Compound	Space group	System	Functional	Remark	Result	measured
Ru2IrCo	P-6m2	Pt substituting for Co, 25% Pt	LDA	doubtful	net spin moment of the cell 1.938 μB	-
MgZr3Ni8	Cm	neutral Mg-on-Zr antisite (next to 1 Mg, 12 Ni and 3 Zr), 36-atom cell, from the pure elements	PBEsol	doubtful: it relaxed to a cell whose proportions differ from the given one's by over 8%	formation energy 0.76 eV	-
chalcopyrite CdGeP2	-	Hf_Cd, on 1 of 16 sublattice sites	DD-RSH-CAM	-	calculated widest gap near the Fermi level 0.878 eV; calculated gap between filled and empty levels 0.573 eV; net spin moment of the cell 2 μB; largest spin moment on one atom 0.507 μB	undoped CdGeP2 (I-42d): band gap = 1.8 eV
Ag3AsS4	I-42m	Bi substituting for S, 1 in 32	LDA	doubtful: the moment doesn't fit the electron count, so bands are partly filled on this k-mesh	net spin moment of the cell 0.750 μB; largest spin moment on one atom 0.359 μB	-
alpha′-Ag3In	-	(311) slab, t_film = 7.5 Å	WC	doubtful: it includes the strain energy of another functional's geometry	surface energy 1.14 J/m2	-
CdSnAsSb	Cc	-	PBEsol+D3(BJ)	doubtful: it includes the strain energy of another functional's geometry	formation energy 0.05 eV/atom	-
yttrium scandium aluminum nitride Y2ScAlN4	I-4	-	PBEsol	-	formation energy -1.50 eV/atom	-
Br2Cl2H2LiRb	C2	-	PBEsol+D3	-	formation energy -1.42 eV/atom	-
molybdenum phosphide MoP	P3m1	Ta_Mo, on 1 of 18 sublattice sites	r2SCAN+SOC	-	density of states within about 0.4 eV of the Fermi level 0.404 states/eV per atom	-
sodium indium oxide Na5InO4	Pmmn	(010) slab, t_film = 15.2 Å	PBEsol	-	ionization energy 3.68 eV	-
AsLa2Pd2Si	P-6m2	(11-20) slab, t_film = 6.4 Å	HSE06	-	calculated band gap 0.00 eV	-
cobalt silicide Co2Si3	-	slab model of the (0001) surface, roughly 9 Å in thickness, outermost Si sites occupied by Al	r²SCAN	-	density of states within about 0.2 eV of the Fermi level 0.280 states/eV per atom	-
potassium gold antimonide K2AuSb	Cmcm	Au_K[0], pure-element reservoirs, 32-atom supercell	PET-OMat-S (machine-learned potential)	-	formation energy 0.74 eV	-
Ir2Ni	Pnma	(001) surface, 15.8 Å film	r2SCAN-L	-	work function 5.02 eV	-
Ca2Mg4Zn	R-3m	-	vdW-DF2	-	formation energy -0.12 eV/atom	-
ZrPdGe	Pnma	(010) surface, 7.9 Å film	HLE17	-	work function 4.67 eV	-